Computed values

crystal & symmetry & case & experiment & functional & remark & result \\
\hline
orthorhombic K$_2$AuCoO$_4$ & Amm2, No. 38 & (010) face, 8.8 Å thick film & - & DFT (r2SCAN) & - & highest spin moment of any atom 1.627 μB \\
double perovskite La$_2$MnNiO$_6$ & P2$_1$/c, No. 14 & (010) face, 10.8 Å thick film & - & BEEF-vdW & - & highest spin moment of any atom 2.827 μB \\
orthorhombic GdSeO$_3$Cl & Pnma, No. 62 & fluorine-on-oxygen substitution (2-fold site), 1 in every 12 substituted & - & DFT-PBEsol & - & highest spin moment of any atom 6.854 μB \\
L12 UAl$_3$ & - & (111) face, 12.2 Å thick film & - & DFT (LDA) & not the ground state & highest spin moment of any atom 2.092 μB \\
tetragonal Cu$_2$MnGeS$_4$ & I$\bar{4}$2m, No. 121 & - & Cu2MnGeS4 (Pmn21): ordered moment = 4.3 μB (for Mn, neutron diffraction) & optPBE-vdW & - & highest spin moment of any atom 4.147 μB \\
monoclinic YCoF$_5$ & C2/c, No. 15 & - & - & r2SCAN+rVV10 & - & highest spin moment of any atom 2.681 μB \\
rhombohedral Ca$_3$MnNiO$_6$ & R$\bar{3}$c, No. 167 & - & ordered moment = 2.2 μB (for Mn, neutron powder diffraction) & PBEsol+SOC & not the ground state & highest spin moment of any atom 2.602 μB; largest magnitude of the atomic orbital moment μ$_L$ 0.123 μB \\
V2Sn2S3Se5 & Cm & sheet, 1 layer & - & HSE06+D3(BJ) & - & highest spin moment of any atom 1.542 μB \\
triclinic Mg$_8$Al$_4$Ta$_4$SeN$_{15}$ & P1, No. 1 & - & - & DFT (r2SCAN) & doubtful & highest spin moment of any atom 0.301 μB \\
La3Co3Bi & P63/m & (0001) surface, 6.3 Å film & - & hybrid DFT (HSE06) & - & highest spin moment of any atom 1.284 μB \\
monoclinic LiCrGe$_2$O$_6$ & C2/c, No. 15 & - & LiCrGe2O6 (P21/c): ordered moment = 2.33 μB (for Cr) & PBEsol+SOC & - & highest spin moment of any atom 2.765 μB; largest magnitude of the atomic orbital moment μ$_L$ 0.040 μB \\
monoclinic Ba$_2$CoSi$_2$O$_7$ & - & - & - & rev-vdW-DF2 & - & highest spin moment of any atom 2.535 μB \\
LaMoO4 & C2/c & (010) surface, 5.7 Å film & - & DFT (r2SCAN) & - & highest spin moment of any atom 0.485 μB \\
hexagonal CsCoF$_3$ & P6$_3$/mmc, No. 194 & (11$\bar{2}$0) face, 12.5 Å thick film & - & DFT (r2SCAN) & doubtful: the cell isn't fully relaxed & highest spin moment of any atom 2.675 μB \\
cubic Co$_8$N & Fm$\bar{3}$m, No. 225 & (111) face, 4.1 Å thick film & - & HISS & doubtful: the run may have ended in a false, metastable or unconverged electronic or spin state & highest spin moment of any atom 2.082 μB \\
U3Pd3Sb4 & I-43d & - & - & DFT (r2SCAN) & - & highest spin moment of any atom 2.092 μB \\
monoclinic VTeSe$_4$ & C2/m, No. 12 & nanosheet, layer count 1 & - & HSEsol & - & highest spin moment of any atom 1.734 μB \\
rhombohedral Mg$_{16}$C$_{16}$GeN$_{31}$ & R3m, No. 160 & - & - & DFT-PBEsol & - & highest spin moment of any atom 0.086 μB \\
monoclinic RbEuAsS$_3$ & P2$_1$/c, No. 14 & - & - & MS-PBEl & - & highest spin moment of any atom 6.607 μB \\
trigonal SrH$_2$S$_2$ & P$\bar{3}$m1, No. 164 & neutral strontium vacancy, 45-site supercell & - & HSE06+D3(BJ) & doubtful: the result may have an error that comes from the set-up or the analysis & highest spin moment of any atom 0.088 μB \\
trigonal BaOsCoO$_6$ & P312, No. 149 & (11$\bar{2}$0) face, 10.2 Å thick film & - & DFT (r2SCAN) & - & highest spin moment of any atom 2.562 μB \\
monoclinic Al$_2$V$_2$O$_7$ & C2/c, No. 15 & (001) face, 9.7 Å thick film & - & r2SCAN+D3(BJ)-ATM & - & highest spin moment of any atom 0.926 μB \\
trigonal Mg$_4$Zn$_3$NiO$_8$ & P3m1, No. 156 & - & - & AM05+U & - & highest spin moment of any atom 1.780 μB \\
CaPuO4 & R-3m & (11-20) surface, 5.8 Å film & - & PBEsol+U & - & highest spin moment of any atom 2.844 μB \\